First-principles data

compound; space group; case; functional; remark; result; experiment
ilmenite-type NaNbO3; R-3, rhombohedral; -; DFT-LDA; -; calculated band gap 4.07 eV; NaNbO3 (Pbcm): band gap = 3.4 eV (approximate typical value)
MoReTe4; P-6m2, hexagonal; -; DFT (PBEsol); -; "N(E) within ~0.2 eV of E_F 0.585 states/eV per atom; spin polarisation near the Fermi level 22.24 %; maximum spin magnetic moment on a single atom 0.431 μB"; -
CoC2N2S2; -; isolated sheet, +3% uniaxial strain in its plane, at right angles to a shortest lattice vector; DFT (PBE); without LO-TO splitting; highest optical phonon frequency at Γ 2093 cm^-1; -
alpha-Ta; -; -; DFT (PBE); -; "N(E) within ~0.2 eV of E_F 1.351 states/eV per atom; mean Fermi speed 5.870 10⁵ m/s"; -
W2SO9; Cmmm, orthorhombic; -; DFT (PBE); doubtful; N(E) within ~0.4 eV of E_F 0.156 states/eV per atom; -
CoCuAl; P3m1, trigonal; -; EAM (force field); doubtful: it relaxed to a cell whose proportions differ from the given one's by over 8%; bulk modulus B_0 83 GPa; -
Hf5NbN6; P-3m1; -; PBE+SOC; -; N(E) within ~0.4 eV of E_F 0.322 states/eV per atom; -
paraelectric LiNbO3; R-3c; +0.5% biaxial strain in the (11-20) plane; PBE0@PBE; -; calculated lowest direct bandgap 5.168 eV; unstrained LiNbO3 (R3c): smallest direct gap = 3.9 eV (single crystal, 298 K, direct transition)
1T-PtSe2; -; -; PBE+D3(BJ); -; density of states at the Fermi level 0.261 states/eV per atom; -
IrCo3Si4; R3, rhombohedral; -; GFN1-xTB (tight binding); -; mean atomic volume 12.4 Å³ per atom; -
antiferrodistortive SrTiO3; -; -; DFT (PBEsol); -; mean atomic volume 11.9 Å³ per atom; volume = 11.84 Å³/atom (diffraction)
Cs2MnTe2; Ibam, orthorhombic; -1.5% uniaxial strain along [010]; DFT-LDA; -; net spin moment 1.00 Bohr magnetons per atom; -
LiFeN; P6_3mc, hexagonal; -1.5% uniaxial strain along [0001]; hybrid DFT (HSE06); -; calculated band gap 0.90 eV; -
Co3BN3; P4/mmm, tetragonal; -; rVV10; not the ground state; "N(E) within ~0.2 eV of E_F 0.745 states/eV per atom; spin polarisation near the Fermi level -4.16 %; maximum spin magnetic moment on a single atom 1.252 μB"; -
Zn2GeSiN4; Pc, monoclinic; -1.5% biaxial strain in the (010) plane; revPBE+D3(BJ); -; average electron effective mass 0.28 m_0; -
WReS3Se; P3m1, trigonal; -; PBE+D3(BJ); -; mean atomic volume 17.7 Å³ per atom; -
wurtzite BeTe; -; -; DFT (PBEsol); -; "G_H 40.47 GPa; Young's modulus E in the Hill approximation 99.15 GPa; elastic constant C11 119.0 GPa; elastic constant C12 35.61 GPa; elastic constant C13 23.34 GPa"; -
ZrSiC2; P6_3mc, hexagonal; +2.4% biaxial strain in the (0001) plane; DFT (PBE); -; calculated lowest direct bandgap 1.037 eV; -
MnVNP; Cc, monoclinic; -; DFT (PBEsol); -; "unit cell dimension a 6.501 Å; lattice constant b 10.11 Å; unit-cell edge length c 5.248 Å; volumetric mass density 5.808 g/cm^3; mean NN distance 1.989 Å; lattice angle β of the conventional cell 90.67 deg"; -
KCaHfNbO6; F-43m; -; DFT (PBEsol); -; "volumetric mass density 5.697 g/cm^3; mean NN distance 2.155 Å; unit cell dimension a 8.045 Å; average Hf-site bond length (6 nearest neighbors) 2.049 Å"; -
In2GaAs3; Cm, monoclinic; -; DFT (PBE); -; calculated band gap 0.00 eV; -
Ag2Cu3Se4; P-43m, cubic; -1.6% biaxial strain in the (001) plane; DFT (PBEsol); -; "volumetric mass density 6.381 g/cm^3; mean NN distance 2.478 Å; minimum first-shell coordination distance d_min of Se 2.470 Å; largest Se–ligand distance in the first coordination shell 2.493 Å; out-of-plane strain normal to (001) 2.623 %"; -
NaLiNb2O6; R3, rhombohedral; +1.6% biaxial strain in the (11-20) plane; HSE06@PBE; -; calculated band gap 5.01 eV; -
2H-WSe2; P6_3/mmc, hexagonal; -; DFT-LDA; -; harmonic average of the effective mass of holes over crystal directions 0.904 m_0; WSe2 (1H monolayer, P63/mmc): hole mass = 0.4 m_e (monolayer, doped, scanning SET compressibility)